Calculated properties

| compound | space group | method | average volume per atom [Å^3/atom] | measured |
|---|---|---|---|---|
| LaZr2CN2 | P-3m1 | r²SCAN | 14 | - |
| Zr$_4$Ba$_3$RbO$_{12}$ | Im-3m, #229 | r²SCAN | 15 | - |
| Pd$_3$Se$_4$ | Fd-3m, #227 | r²SCAN | 21 | - |
| La$_3$SrSi$_4$ | Imm2, #44 | r2SCAN+rVV10 | 26 | - |
| HfSc$_6$Se$_8$ | P4$_3$32, #212 | r²SCAN | 21 | - |
| In$_3$Pt$_6$Ca$_{13}$Ba$_2$ | C2/m, #12 | r²SCAN | 29 | - |
| PdAs$_3$ | Im-3, #204 | GGA-PBEsol | 20 | - |
| SnTi$_4$O$_{10}$ | P-1, #2 | r²SCAN | 11 | - |
| CdSc$_4$HfAs$_6$O$_{24}$ | Cm, #8 | r²SCAN | 12 | - |
| Fe$_9$Si$_{12}$B$_3$O$_{40}$NH$_8$ | P1, #1 | r2SCAN+U+rVV10 | 14 | - |
| Cd2Cr3IrS8 | Pmma | r²SCAN | 19 | - |
| Ti$_8$Cu$_6$LaO$_{24}$ | Pmmm, #47 | r²SCAN | 10 | - |
| Sr3SiN3 | R-3 | r²SCAN | 18 | - |
| W$_2$Na$_2$O$_7$ | P2$_1$/c, #14 | r²SCAN | 13 | W2Na2O7 (Cmce): volume = 14.36 Å³/atom (diffraction) |
| WNb | Pm-3m, #221 | r²SCAN | 17 | - |
| Cu2Zn5BeAl2Se4S6 | C2 | HSE | 20 | - |